* Fe₁₁Si (Cmmm), at 6 GPa: DFT-PBEsol volume 10.6 Å3/atom
* Ta₅Rh₄Co (P4/mmm): DFT-PBEsol E_f -0.41 eV/atom
* Pt2PdNi3 (P2/m): DFT (LDA) magnetization M 0.48 μ_B/atom
* W₃S₂Se₄ (P3m1), +0.5% axial strain in the [112̄0] direction: r²SCAN+rVV10 computed lowest direct band-gap energy E_dir 0.831 eV
* SrCu₂O₂ (I4₁/amd), (001) biaxial strain, ε = +1%: DFT-r2SCAN ε_⊥ (normal to the (001) plane) -0.671 %
* Li₄CoN₂ (Immm): DFT-HSE06 softest optical mode frequency at q = 0 (negative if unstable) 154.8 cm-1
* sulfur trioxide (SO₃) (P2₁/c), -2% axial strain in the [001] direction: v2-sregTM computed energy band gap 5.67 eV
* NbRh₄Al₅ (P4/mmm): DFT-HSE06 (remark: doubtful: it includes the strain energy of another functional's geometry) E_f -1.17 eV/atom
* FeRhAl₂ (P4/mmm): PBEsol+SOC N(E) within ~0.2 eV of E_F 0.661 states/eV per atom, largest on-site spin moment 0.437 μ_B, largest absolute orbital contribution to an atom's magnetic moment 0.027 μ_B
* Ti2TaSn (P42/mmc): DFT-r2SCAN N(E) within ~0.4 eV of E_F 1.326 states/eV per atom
* 21H-silicon carbide: DFT-HSE06 unit-cell edge length a 3.074 Å, c-axis length 52.77 Å, density ρ 3.238 g/cm3, mean distance to the closest neighbouring atom 1.882 Å, shortest C–neighbor distance in the first coordination shell 1.881 Å, maximum distance from C to its first-shell neighbors 1.890 Å; vs expt.: a = 3.08, c = 47.85 Å (19H); SiC (phase not stated): density = 3.22 g/cm³ (298 K)
* Hf₃Ta₄N₇ (C2/m): DFT-PBEsol Debye temperature Θ_D from the average sound velocity 456.2 K
* Sr2Ca4SeTe5 (C2/m), -1% uniaxial strain along [010]: DFT-r2SCAN (remark: doubtful) electron effective mass m* 0.37 m0
* VTaNbN₃ (P3m1), at 12 GPa: DFT-r2SCAN unit-cell edge length a 3.019 Å, c-axis length 7.401 Å, density ρ 10.43 g/cm3, mean distance to the closest neighbouring atom 2.115 Å, shortest N–neighbor distance in the first coordination shell 2.071 Å, maximum distance from N to its first-shell neighbors 2.199 Å
* Cr₂NbWN₄ (P3m1): optB88-vdW computed energy band gap 0.00 eV
* TiCu₂Al (P6₃/mmc): PBEsol+DMFT largest screened d-shell local moment in the paramagnetic phase 0.159 μ_B, maximum instantaneous local moment of a d shell 1.669 μ_B, quasiparticle mass enhancement 1/Z 1.154
* CsKNa2Cd4P4 (I4mm): DFT-PBEsol (remark: doubtful: the gap is so narrow that the bands may be inverted) hole conductivity effective mass (directional harmonic mean) 0.506 m0
* CuCd₂AlTe₄ (I4̄2m): DFT-PBEsol density ρ 5.639 g/cm3, mean distance to the closest neighbouring atom 2.641 Å, unit-cell edge length a 6.217 Å, c-axis length 12.58 Å, ⟨d⟩ from the Cu site to its 4 NNs 2.577 Å
* Si₆H₁₂N₃OP (R3m): rVV10 volume 12.3 Å3/atom
* In₂SeS (P3̄m1): rev-vdW-DF2 softest optical mode frequency at q = 0 (negative if unstable) 17.66 cm-1
* BeAg2GeTe4 (Ama2): DFT-r2SCAN E_f -0.14 eV/atom
* Sr₄PSbICl (P1): SevenNet-l3i5+D3(BJ) (machine-learned potential) volume 34.0 Å3/atom
* GaAl5As4Sb2 (P3m1): DFT-r2SCAN volume 25.0 Å3/atom
* FrCsAu₆Se₄ (C2/m), (010) biaxial strain, ε = +2.4%: DFT-PBEsol volume 30.8 Å3/atom
* Nb₂Co₈NiGa (P3m1): TM magnetization M 0.59 μ_B/atom
* platinum (Pt): DFT (LDA) volume 14.9 Å3/atom; vs expt.: volume = 15.09 Å³/atom (diffraction)
* Lu₅TiZn₆ (Immm), same cell size and shape as Y₅TiZn₆: DFT-PBEsol incompressibility 60 GPa
* BaMgNi₅P₂ (P4/mmm), +1% axial strain in the [110] direction: DFT-r2SCAN ⟨ε_⊥⟩ -0.456 %
* Sr₂FeIr₄Ge₃ (P4̄m2), -0.75% axial strain in the [110] direction: DFT-PBEsol magnetization M 0.31 μ_B/atom
* MnFe3Pt3Ni (Pmm2): SevenNet-0 (machine-learned potential) volume 13.4 Å3/atom
* ZrSnSi6C4Ge4 (Amm2): OFR2 (remark: doubtful: it includes the strain energy of another functional's geometry) E_f 0.21 eV/atom
* Ir₄As₄TeS₃ (R3): MS-B86bl volume 17.2 Å3/atom